First-principles data

cinnabar-type mercuric oxide
functional: r2SCAN, of the electrons alone
birefringence δ: 0.257
optical index n: 2.391
experiment: HgO (montroydite, Pnma): size of the birefringence 0.28 (at 671 nm, greatest minus least index, Li light), refractive index 2.5 (at 589 nm)

triclinic BiHg2BeF7 (No. 1)
functional: HSE06, of the electrons alone, at long wavelengths
birefringence δ: 0.269
optical index n: 1.711

rhombohedral KPt2S3 (No. 166)
functional: r2SCAN, of the electrons alone, at long wavelengths
birefringence δ: 1.133
optical index n: 2.773

hexagonal lanthanum chloride
functional: r2SCAN, of the electrons alone, at long wavelengths
birefringence δ: 0.077
optical index n: 1.900
experiment: refractive index 1.9 (at 335 nm, at emission peak wavelength)

orthorhombic tin sesquioxide (No. 31)
functional: r2SCAN, of the electrons alone
birefringence δ: 0.358
optical index n: 2.369

monoclinic BaNb2O3N2 (No. 12)
functional: r2SCAN, of the electrons alone, at long wavelengths
birefringence δ: 0.512
optical index n: 2.712

ZrSn6F16 (C2/c)
functional: r2SCAN, of the electrons alone, at long wavelengths
birefringence δ: 0.059
optical index n: 1.754

orthorhombic Na2SrZnSb2 (No. 26)
functional: r2SCAN, of the electrons alone, at long wavelengths
birefringence δ: 0.318
optical index n: 3.241

trirutile-type magnesium tantalate
functional: HSE06, of the electrons alone, at long wavelengths
birefringence δ: 0.090
optical index n: 2.087
experiment: refractive index 2.07 (in the basal plane, direct focusing in a polarizing microscope)

monoclinic Ba2ZrTiS6 (No. 14)
functional: r2SCAN, of the electrons alone, at long wavelengths
birefringence δ: 0.027
optical index n: 3.368

cubic Li2CaPbF6 (No. 225)
functional: HSE06, of the electrons alone, at long wavelengths
birefringence δ: 0.000
optical index n: 1.669

tetragonal PbCdCl4 (No. 88)
functional: r2SCAN, of the electrons alone, at long wavelengths
birefringence δ: 0.003
optical index n: 1.975

tetragonal lithium aluminate (No. 129)
functional: r2SCAN, of the electrons alone
birefringence δ: 0.019
optical index n: 1.627
experiment: LiAlO2 (phase not stated): refractive index 1.6038 (at 589 nm, least principal value)

Pb2SnBr6 (I4/mmm)
functional: r2SCAN, of the electrons alone
birefringence δ: 0.004
optical index n: 2.317

Cd3I5Br (Pmmn)
functional: r2SCAN, of the electrons alone, at long wavelengths
birefringence δ: 0.151
optical index n: 2.208

antiperovskite Mg3AsN (Pm-3m)
functional: r2SCAN, of the electrons alone
birefringence δ: 0.000
optical index n: 2.927

HfCl4 (P2/c)
functional: r2SCAN, of the electrons alone, at long wavelengths
birefringence δ: 0.107
optical index n: 1.781

monoclinic molybdenum dibromide dioxide (No. 9)
functional: r2SCAN, of the electrons alone, at long wavelengths
birefringence δ: 0.263
optical index n: 2.308

tetragonal Cs2PbHgI6 (No. 87)
functional: r2SCAN, of the electrons alone, at long wavelengths
birefringence δ: 0.046
optical index n: 2.404

monoclinic hafnium carbodiimide (No. 15)
functional: r2SCAN, of the electrons alone, at long wavelengths
birefringence δ: 0.806
optical index n: 2.053

monoclinic MgTaC2O5 (No. 12)
functional: r2SCAN, of the electrons alone, at long wavelengths
birefringence δ: 0.195
optical index n: 1.870

orthorhombic Sc2SnSe4 (No. 62)
functional: r2SCAN, of the electrons alone, at long wavelengths
birefringence δ: 0.080
optical index n: 3.246

Ba2ZrS4 (I4/mmm)
functional: r2SCAN, of the electrons alone, at long wavelengths
birefringence δ: 0.136
optical index n: 2.536

orthorhombic Ta2O4IBr (No. 38)
functional: r2SCAN, of the electrons alone
birefringence δ: 0.263
optical index n: 2.384

monoclinic copper(II) fluoride (No. 14)
functional: PBEsol+U, of the electrons alone, at long wavelengths
birefringence δ: 0.140
optical index n: 1.701

RaHfS3 (P63/mmc)
functional: r2SCAN, of the electrons alone, at long wavelengths
birefringence δ: 0.386
optical index n: 2.696

monoclinic lithium molybdate (No. 15)
functional: r2SCAN, of the electrons alone, at long wavelengths
birefringence δ: 0.112
optical index n: 2.001

monoclinic Cs2I3Br (No. 12)
functional: r2SCAN, of the electrons alone, at long wavelengths
birefringence δ: 0.631
optical index n: 1.976

Sr4As2O (I4/mmm)
functional: r2SCAN, of the electrons alone, at long wavelengths
birefringence δ: 0.090
optical index n: 2.590

TlPbI3 (Cmcm)
functional: r2SCAN, of the electrons alone, at long wavelengths
birefringence δ: 0.135
optical index n: 2.481

monoclinic La2O2(C4O4) (No. 12)
functional: r2SCAN, of the electrons alone, at long wavelengths
birefringence δ: 0.296
optical index n: 1.944

tetragonal CsPb2ClF4 (No. 99)
functional: r2SCAN, of the electrons alone, at long wavelengths
birefringence δ: 0.074
optical index n: 1.768